Calculated properties

compound & space group & system & functional & remark & result & expt. \\
\hline
MnNi6Pt & P4/mmm, no. 123 & - & DFT-LDA & - & near-Fermi-level density of states (DOS, window half-width ≈ 0.2 eV) 1.742 states/eV per atom; spin polarization near EF -14.77 %; largest single-site spin moment (m_max) 2.736 μB & - \\
FeB-type titanium monoboride & - & (001) in-plane biaxial strain of +2% & r2SCAN meta-GGA & - & near-Fermi-level density of states (DOS, window half-width ≈ 0.2 eV) 0.464 states/eV per atom & - \\
NiSi2Ti & P4/mmm, no. 123 & (010) in-plane biaxial strain of -0.75% & DFT (PBE) & - & near-Fermi-level density of states (DOS, window half-width ≈ 0.2 eV) 0.473 states/eV per atom; avg. Fermi velocity vF 4.227 10⁵ m/s & - \\
AsBrInTl & Fmmm, no. 69 & at the lattice parameters of TlInAsI & DFT (PBE) & doubtful & near-Fermi-level density of states (DOS, window half-width ≈ 0.2 eV) 0.137 states/eV per atom & - \\
HfSSe3Ti & P3m1, no. 156 & -0.75% uniaxial deformation along [11-20] & PBE+D3(BJ) & - & near-Fermi-level density of states (DOS, window half-width ≈ 0.2 eV) 0.162 states/eV per atom; E(ε) − E(0) 0.541 meV/atom; tension-positive uniaxial stress -0.904 GPa & - \\
CaBe2Ge2 & P4/nmm & - & PBE+D3 & - & near-Fermi-level density of states (DOS, window half-width ≈ 0.2 eV) 0.134 states/eV per atom & - \\
nickel & Fm-3m, no. 225 & -1.5% uniaxial deformation along [110] & RPBE & - & near-Fermi-level density of states (DOS, window half-width ≈ 0.2 eV) 1.720 states/eV per atom; avg. Fermi velocity vF 2.748 10⁵ m/s; spin polarization near EF -79.98 %; largest single-site spin moment (m_max) 0.677 μB; E(ε) − E(0) 2.078 meV/atom; tension-positive uniaxial stress -4.012 GPa & unstrained Ni (Fm-3m): ordered moment = 0.6 μB (for Ni, reduced to saturation at 0 K) \\
bcc tantalum metal & - & - & revTPSS & - & near-Fermi-level density of states (DOS, window half-width ≈ 0.2 eV) 1.292 states/eV per atom; avg. Fermi velocity vF 6.121 10⁵ m/s; Voigt–Reuss–Hill shear modulus 77.87 GPa; E_Hill 208.2 GPa; c11 297.6 GPa; c12 169.4 GPa & shear modulus = 69 GPa (annealed), Young's modulus = 186 GPa (body-centered cubic, 298 K), C11 = 267 GPa (bcc), C12 = 161 GPa (bcc) \\
YPd2Si2 & I4/mmm & on the lattice of YNi2Si2 & vdW-DF2 & - & near-Fermi-level density of states (DOS, window half-width ≈ 0.2 eV) 0.403 states/eV per atom & - \\
Ag2GaSr & R-3m, no. 166 & at the lattice parameters of SrCu2Ga & DFT (PBEsol) & - & near-Fermi-level density of states (DOS, window half-width ≈ 0.2 eV) 0.459 states/eV per atom; avg. Fermi velocity vF 7.333 10⁵ m/s & - \\
Pt3SSe5 & P3m1 & +2% biaxial strain in the (0001) plane & optB88-vdW & - & near-Fermi-level density of states (DOS, window half-width ≈ 0.2 eV) 0.208 states/eV per atom & - \\
LuIn3 & Pm-3m & on the lattice of LaIn3 & DFT (PBEsol) & doubtful & near-Fermi-level density of states (DOS, window half-width ≈ 0.2 eV) 0.401 states/eV per atom; avg. Fermi velocity vF 8.091 10⁵ m/s & - \\